{"compound": "VKOF4", "space_group": "P21/c", "method": "r²SCAN", "theoretical band gap [eV]": 3.83}
{"compound": "Mg2AgTlS4", "space_group": "I-42m", "method": "HSE", "theoretical band gap [eV]": 2.03}
{"compound": "C22H36F8I2N2O2", "space_group": "P-1", "method": "HSE", "theoretical band gap [eV]": 3.05}
{"compound": "CuPdCa3", "space_group": "P21/m", "method": "r²SCAN", "theoretical band gap [eV]": 0.00}
{"compound": "Ba2GeN", "space_group": "Pnma", "method": "HSE", "theoretical band gap [eV]": 0.00}
{"compound": "BiTl2CsBr6", "space_group": "R3", "method": "HSE", "theoretical band gap [eV]": 3.82}
{"compound": "Na2MnI5", "space_group": "Cm", "method": "HSE", "theoretical band gap [eV]": 0.07}
{"compound": "ZnFeSb6", "space_group": "C2/m", "method": "HSE", "theoretical band gap [eV]": 0.00}
{"compound": "WFeCa2O6", "space_group": "P1", "method": "HSE", "theoretical band gap [eV]": 2.16}
{"compound": "CsLiSO4 (cesium lithium sulfate)", "space_group": "P21/c", "method": "HSE", "theoretical band gap [eV]": 7.25}
{"compound": "CoV2O6 (cobalt metavanadate)", "space_group": "Amm2", "method": "HSE", "theoretical band gap [eV]": 2.60}
{"compound": "C9H13ClNO2P", "space_group": "P-1", "method": "HSE", "theoretical band gap [eV]": 5.22}
{"compound": "Fe2Pr5O12", "space_group": "C2/m", "method": "r²SCAN+U", "remark": "4f levels left out", "theoretical band gap [eV]": 0.00}
{"compound": "scheelite-type europium(II) tungstate", "method": "HSE", "theoretical band gap [eV]": 1.67}
{"compound": "Cs2H3PO8Se", "space_group": "P21/c", "method": "HSE", "theoretical band gap [eV]": 6.50}
{"compound": "NpY3Na4S8", "space_group": "R-3m", "method": "HSE", "theoretical band gap [eV]": 1.86}
{"compound": "NaCa4AgSn2", "space_group": "R-3m", "method": "HSE", "theoretical band gap [eV]": 0.00}
{"compound": "AuBa5O", "space_group": "C2/c", "method": "HSE", "theoretical band gap [eV]": 0.00}
{"compound": "C7H5FO3", "space_group": "P21/c", "method": "r²SCAN+rVV10", "theoretical band gap [eV]": 2.97}
{"compound": "SbSe2", "space_group": "C2/m", "method": "HSE", "theoretical band gap [eV]": 1.19}
{"compound": "TiSe2", "space_group": "P-3c1", "experimental value": "TiSe2 (P-3c1): band gap 0.09 eV (film, 3 layers, 10 K, ARPES)", "method": "r²SCAN+rVV10", "theoretical band gap [eV]": 0.00}
{"compound": "ordered In0.25Ga0.75Te", "space_group": "P63mc", "method": "HSE", "theoretical band gap [eV]": 0.91}
{"compound": "CsTaSiS5", "space_group": "P-1", "method": "HSE", "theoretical band gap [eV]": 1.65}
{"compound": "C9H18AgClN6S3", "space_group": "R3c", "method": "HSE", "theoretical band gap [eV]": 4.50}